Computed values

formula; space group; method; cell volume per atom [Å^3/atom]; experiment
Pt6SeS5Te6; P31m; r2SCAN+D3(BJ); 21.2; -
NaLiTaNbO6; R3; SevenNet-0 (machine-learned potential); 11.8; -
AlB3N4; Cm; PET-MAD-S 1.6+D3(BJ) (machine-learned potential); 7.0; -
Mg3Ag; Immm; DFT (PBE); 20.4; -
BaBiO2Cl; Cmcm; WC; 21.6; -
ZnCd3TeSe3; R3m; DFT (PBEsol); 27.7; -
marcasite FeTe2; -; PET-OMat-S (machine-learned potential); 21.3; volume = 21.44 Å³/atom (diffraction)
CdAu3P6; C2; DFT (PBEsol); 19.1; -
Sc2Ta2GaAs; F222; DFT (PBE); 18.3; -
MnNiCl2Br2; C2/m; rVV10; 23.6; -
InAlPAs; P3m1; PBE+D3(BJ); 24.0; -
HfZrS2Se2; Cm; optB88-vdW; 24.2; -
Si3Ge; Cc; PET-OMAD-S (machine-learned potential); 18.6; -
NbW2; I4/mmm; PET-OMAD-S (machine-learned potential); 16.3; -
Na2HgSn; F-43m; DFT (PBE); 25.0; -
hexagonal Laves phase Be2Fe; -; PET-OMat-S (machine-learned potential); 8.5; volume = 8.84 Å³/atom (diffraction)
TaW; Cmmm; DFT (r2SCAN); 16.8; -
NaH; Fm-3m; DFT (PBE); 14.1; volume = 14.53 Å³/atom (diffraction)
γ-Ge3N4; -; DFT (PBE); 10.3; -
Hf3Zr3C2N4; Amm2; DFT (PBE); 12.2; -
PtCu3; Pm-3m; DFT (PBEsol); 12.3; -
Sn2S3Se; Cm; PBE+D3(BJ); 23.3; -
MoSi2-type AlAu2; -; DFT (PBEsol); 16.3; -
PdAuAl4; R-3m; DFT (PBE); 18.0; -
NiAl; R-3m; r2SCAN+rVV10; 12.1; NiAl (Pm-3m): volume = 11.96 Å³/atom (diffraction)
KAgAlF5; Pmmm; DFT (r2SCAN); 14.9; -
LaLuTaNbO8; P2; DFT (PBEsol); 12.6; -
GaAlPSb; P3m1; PET-OMat-S (machine-learned potential); 25.5; -
ZrTi2N3; I4/mmm; DFT (PBEsol); 10.3; -
In4Se3S; Cm; MACE-MPA-0+D3(BJ) (machine-learned potential); 29.4; -
AlH3; Fd-3m; PET-OMAD-S (machine-learned potential); 11.6; AlH3 (Pnnm): volume = 9.52 Å³/atom (293 K, diffraction)
Co2NiSi6; I4/mmm; PET-OMat-S (machine-learned potential); 12.9; -